Computed values

## AlB7N8 (Pmm2), at p = 2 GPa
PBE+D3(BJ) results
hole mass (harmonic mean over directions): 1.255 m_e

## RuH3 (R-3c), at p = 8 GPa
DFT (PBE) results
density of states within about 0.2 eV of the Fermi level: 0.470 states/eV per atom
spin polarisation near the Fermi level: -3.11 %
largest spin moment on one atom: 0.137 μB

## Pt2GeSi (Pmma), -2% biaxial strain in the (001) plane
r2SCAN meta-GGA results
longest distance from Ge to its first shell of neighbours: 2.575 Å
strain normal to the (001) plane: 1.518 %

## magnesium niobate (MgNb2O6) (Cmmm)
SevenNet-0 (machine-learned potential) results
volume: 11.9 Å³ per atom
observed: MgNb2O6 (Pbcn): volume 11.31 Å³/atom (diffraction)

## SrIn2Al2 (Imm2)
PBE+D3 results
density of states within about 0.2 eV of the Fermi level: 0.246 states/eV per atom

## cubic hafnia
HSE06@PBE results
calculated smallest direct gap: 5.558 eV
observed: HfO2 (monoclinic, P21/c): smallest direct gap 5.61 eV (powder, 300 K, diffuse reflectance)

## STO (SrTiO3) (Amm2), [100] axis strained uniaxially by +0.8%
r2SCAN meta-GGA results
energy relative to the unstrained cell: 0.661 meV/atom
uniaxial stress, positive in tension: 2.203 GPa

## FeCoNi2Si8 (P4mm)
PET-OMat-S (machine-learned potential) results
elastic constant C44: 60.81 GPa
Poisson's ratio (Hill average): 0.345
longitudinal speed of sound in a polycrystal: 6.598 km/s
transverse speed of sound in a polycrystal: 3.212 km/s
elastic Debye temperature: 456.7 K

## cubic perovskite lanthanum gallate
DFT (PBEsol) results
mean electron effective mass: 0.56 electron masses

## Cr3GaO (Pm-3m)
DFT (PBEsol) results
remark: without LO-TO splitting
highest zone-center phonon frequency: 509 cm⁻¹

## PdCo (R-3m)
DFT-LDA results
density: 11.08 g/cm³
mean distance to the nearest neighbour: 2.580 Å
lattice constant a: 2.616 Å
lattice constant c: 12.55 Å
mean distance from the Co site to its 12 nearest neighbours: 2.598 Å

## Fe2PtNi (Pmmm)
SevenNet-0 (machine-learned potential) results
lowest optical phonon at the zone centre (negative if imaginary): 83.49 cm⁻¹

## cubic PbZrO3 (Pm-3m)
r2SCAN meta-GGA results
remark: doubtful: it includes the strain energy of another functional's geometry
formation energy: -2.71 eV per atom

## Mg2GeO4 (P-3m1)
HSE06@PBE results
calculated band gap: 5.12 eV
observed: Mg2GeO4 (spinel, Fd-3m): optical gap 5.1 eV (film, spectroscopic ellipsometry)

## LuIn3 (Pm-3m)
DFT (PBEsol) results
density: 9.324 g/cm³
mean distance to the nearest neighbour: 3.198 Å
lattice constant a: 4.523 Å
mean distance from the Lu site to its 12 nearest neighbours: 3.198 Å
observed: a = 4.553 Å (diffraction)

## Co4InTl (P-6m2)
DFT (PBEsol) results
net magnetic moment: 0.72 μB per atom

## NiAs-type manganese selenide (P63/mmc), ε_biax = +2% in the (0001) plane, all other strains zero
PBE0 results
net magnetic moment: 0.00 μB per atom

## Li3Bi2PS6 (P-3m1)
DFT (PBE) results
formation energy: -0.61 eV per atom

## YNbO4 (P4/nbm)
DFT (PBE) results
remark: doubtful: it includes the strain energy of another functional's geometry
energy relative to the P-4m2 structure: -233.2 meV/atom

## CoB (Pnma), +2.4% uniaxial strain along [010]
DFT (PBE) results
energy relative to the unstrained cell: 4.300 meV/atom
uniaxial stress, positive in tension: 7.815 GPa

## h-boron nitride (P63/mmc), strained +1.12% in shear between [1-100] and [11-20]
GLLB-SC results
calculated band gap: 6.34 eV
observed: unstrained BN (hexagonal, P63/mmc): band gap 6.0 eV

## Au4Cu2Pd3Sb3 (P3m1)
MACE-MPA-0 (machine-learned potential) results
volume: 21.1 Å³ per atom

## Zn2Hg2SeSTe2 (Pmm2)
Stillinger-Weber (force field) results
remark: without LO-TO splitting
highest zone-center phonon frequency: 415 cm⁻¹

## KBe2BO3F2 (R32), -0.8% uniaxial strain along [11-20]
DFT (PBEsol) results
mean electron effective mass: 0.58 electron masses

## hexagonal WO3 (P6/mmm)
PET-OMAD-S (machine-learned potential) results
elastic constant C44: 56.90 GPa
Poisson's ratio (Hill average): 0.240
longitudinal speed of sound in a polycrystal: 7.132 km/s
transverse speed of sound in a polycrystal: 4.170 km/s
elastic Debye temperature: 557.6 K
observed: WO3 (phase not stated): Debye temperature 380 K (1 to 55 K, calorimetric, heat capacity)

## KLaRu2O6 (P4/mmm), [001] axis strained uniaxially by -1.2%
DFT (PBE) results
remark: doubtful
net magnetic moment: 0.04 μB per atom

## GeSi9 (R3m)
r2SCAN+rVV10 results
mean electron effective mass: 0.26 electron masses

## Ta3N5 (Cmcm)
DFT (PBEsol) results
hole mass (harmonic mean over directions): 0.534 m_e

## VTaCSi (R3m), +2% [0001] uniaxial strain, lateral dimensions fixed
DFT (PBE) results
mean distance to the nearest neighbour: 2.245 Å
shortest distance from C to its first shell of neighbours: 2.034 Å
longest distance from C to its first shell of neighbours: 2.180 Å

## MoSTe (R3m), +2% uniaxial strain along [1-100]
PET-OMat-S+D3(BJ) (machine-learned potential) results
remark: without LO-TO splitting
highest zone-center phonon frequency: 422 cm⁻¹

## LiTi3O4 (Cmmm), at p = 5 GPa
DFT-LDA results
density of states within about 0.2 eV of the Fermi level: 0.423 states/eV per atom

## cassiterite (tin dioxide)
GW (G0W0@PBE) results
calculated band gap: 1.96 eV
observed: band gap 3.8 eV (rutile, powder, UV-vis-NIR diffuse reflectance)